Volume, by material and method

NaBaP3O6N3H3 (C2/m). Calculations give 11.77 Å³/atom with DFT (r2SCAN). Experiment gives 11.78 Å³/atom (diffraction).

C5H11CuN3O3 (P-1). Calculations give 8.33 Å³/atom with r²SCAN+rVV10. Measurements give 9.16 Å³/atom (298 K, diffraction).

AlBO3 (R-3c). Calculations give 7.06 Å³/atom with DFT (r2SCAN). Measurements give 7.91 Å³/atom (diffraction).

Rb2CuV2O4(PO4)2 (P21/c). Calculations give 14.22 Å³/atom with r²SCAN+U and 14.2 Å³/atom with DFT (r2SCAN). In the lab it is 14.08 Å³/atom (100 K, diffraction).

mitrofanovite Pt3Te4 (R-3m). Calculations give 22.94 Å³/atom with DFT (LDA), 25.15 Å³/atom with MACE-MPA-0 (machine-learned potential), 24.42 Å³/atom with DFT (r2SCAN), 23.3 Å³/atom with vdW-DF-cx, 23.88 Å³/atom with rev-vdW-DF2, 23.8 Å³/atom with r²SCAN+D4, 24.84 Å³/atom with PET-OMat-S (machine-learned potential) and 23.14 Å³/atom with DFT (PBEsol). In the lab it is 23.21 Å³/atom (diffraction).

CaCu5-type NdIr5. Calculations give 17.55 Å³/atom with DFT (r2SCAN). In the lab it is 17.72 Å³/atom (diffraction).

FeSnF6·6H2O (R-3). Calculations give 10.23 Å³/atom with r²SCAN+U+rVV10. Experiment gives 10.83 Å³/atom (diffraction).

K2Ag4Se3 (C2/m). Calculations give 25.93 Å³/atom with DFT (PBE), 24.39 Å³/atom with r²SCAN+rVV10, 25.09 Å³/atom with DFT (r2SCAN) and 25.68 Å³/atom with hybrid DFT (HSE06). Measurements give 24.69 Å³/atom (diffraction).

Zr3O (R-3c). Calculations give 17.07 Å³/atom with DFT (LDA), 17.83 Å³/atom with hybrid DFT (HSE06), 17.94 Å³/atom with rSCAN, 17.43 Å³/atom with DFT (PBEsol), 18.06 Å³/atom with DFT (PBE), 19.07 Å³/atom with vdW-DF2, 17.99 Å³/atom with DFT (r2SCAN) and 18.2 Å³/atom with SevenNet-l3i5 (machine-learned potential). Measurements give 17.83 Å³/atom (diffraction).

BaCdS2 (Pnma). Calculations give 26.26 Å³/atom with HSEsol, 27.29 Å³/atom with r²SCANh, 25.38 Å³/atom with HSE06+D3, 25.08 Å³/atom with DFT (LDA), 26.31 Å³/atom with r²SCAN+rVV10, 27.31 Å³/atom with DFT (r2SCAN), 25.66 Å³/atom with DFT (PBEsol) and 27.76 Å³/atom with DFT (PBE). Experiment gives 26.38 Å³/atom (diffraction).

Ce6Si4S17 (P-1). Calculations give 23.48 Å³/atom with r²SCAN+D4, 23.39 Å³/atom with r²SCAN+rVV10, 25.14 Å³/atom with RPBE, 21.68 Å³/atom with DFT (LDA), 22.61 Å³/atom with DFT (PBEsol), 25.75 Å³/atom with BLYP, 24 Å³/atom with DFT (PBE) and 23.84 Å³/atom with DFT (r2SCAN). Experiment gives 23.41 Å³/atom (diffraction).

elpasolite Cs2KBiF6. Calculations give 21.5 Å³/atom with r²SCAN+rVV10, 22.05 Å³/atom with DFT (r2SCAN), 23.32 Å³/atom with DFT (PBE) and 22.7 Å³/atom with hybrid DFT (HSE06). Measurements give 21.83 Å³/atom (diffraction).